We ran B1WC on BaAgAuSe2 (space group Cmme) and found that its calculated energy gap is 1.6 eV. When Hf3SeS4Te (space group P1) is calculated with rev-vdW-DF2, the formation energy from the elements is -1.6 eV per atom. When IrRuGe (space group P-62m) is calculated with PBEsol+SOC, the density of states N(E) averaged over approximately EF ± 0.2 eV is 1.138 states/eV per atom. We ran HSE06 on In2AlGaSe4 (space group Cm) and found that its mean separation ⟨d⟩ between aluminum and its 4 closest neighbors is 2.402 angstrom and its mean separation ⟨d⟩ between gallium and its 4 closest neighbors is 2.425 angstrom. When RbYS2 (space group P63/mmc) (+2.25% biaxial strain parallel to (10-10)) is calculated with LDA, the calculated energy gap is 2.0 eV. Experiment gives RbYS2 (R-3m) an optical gap of 4.04 eV (at room temperature, from photoluminescence excitation spectra, on an Eu-doped single crystal). We ran r²SCAN on Ga5N3O3 (space group Pmm2) and found that its mean atomic volume is 12 Å³/atom. We ran r2SCAN+rVV10+SOC on AuP2 (space group P21/c) (remark: doubtful: it includes the strain energy of another functional's geometry) and found that its formation energy from the elements is 0.0 eV per atom. We ran BLYP on YPt5 (space group F-43m) and found that its formation energy from the elements is -0.7 eV per atom. We ran LDA on Y2ZnAl (space group Fm-3m) and found that its density of states N(E) averaged over approximately EF ± 0.2 eV is 0.655 states/eV per atom and its average Fermi velocity is 3.407 10⁵ m/s. When CsLaIn2Br6 (space group R3) is calculated with PET-OMat-S (machine-learned potential), the mean atomic volume is 45 Å³/atom. We ran SevenNet-0 (machine-learned potential) on Mo3W2Ru (space group P4/mmm) and found that its K0 is 278 GPa. When ZrWFe2 (space group P4/mmm) is calculated with PET-OMat-S (machine-learned potential) (remark: without LO-TO splitting), the top zone-centre optical mode is 200 cm⁻¹. When Lu3InC2F4 (space group Cm) is calculated with PET-MAD-S 1.6 (machine-learned potential), the formation energy from the elements is -2.4 eV per atom. We ran PBEsol on Ti2PdAgAl2 (space group P-6m2) and found that its lowest Γ-point phonon frequency excluding acoustic modes (imaginary reported as negative) is 78.25 cm⁻¹, its phonon-limited in-plane resistivity ρab at room temperature is 116.7 μΩ·cm, its c-axis electron-phonon resistivity at room temperature is 20.37 μΩ·cm, its electron-phonon coupling constant λ is 0.583 and its electronic mean free path at room temperature is 2.456 nm. When SrLaCu2As2 (space group P-3m1) is calculated with PET-OMat-S (machine-learned potential), the K0 is 69 GPa. When SbSBr (antimony sulfobromide) (space group P3m1) is calculated with r2SCAN+D3(BJ), the formation energy from the elements is -0.5 eV per atom. When MgHfZn (space group P4/nmm) is calculated with r2SCAN+SOC, the density of states N(E) averaged over approximately EF ± 0.2 eV is 0.485 states/eV per atom. We ran r²SCAN on Li2KI3 (space group P-4m2) (at 4 GPa) and found that its static εr is 5. When SrZrP2O8 (space group P-3m1) is calculated with SevenNet-0 (machine-learned potential), the K0 is 67 GPa. We ran BEEF-vdW on YAP (yttrium orthoaluminate) (P = 9 GPa) and found that its mean atomic volume is 10 Å³/atom. In the lab, YAlO3 (P63/mmc) at ambient pressure shows a volume of 12.34 Å³/atom (diffraction). We ran PET-OMat-S (machine-learned potential) on CdHgZnTe3 (space group Cm) and found that its mean atomic volume is 34 Å³/atom. We ran HSE06 on Rb2NaCdF6 (space group Fm-3m) and found that its mean atomic volume is 17 Å³/atom. When ordered Ge3.5Si1.5C2 (space group R3m) is calculated with PET-MAD-S 1.6 (machine-learned potential), the lowest Γ-point phonon frequency excluding acoustic modes (imaginary reported as negative) is 47.52 cm⁻¹. We ran r2SCAN+D3(BJ)-ATM on CuAl3As2Se2 (space group P-4m2) and found that its mean atomic volume is 22 Å³/atom.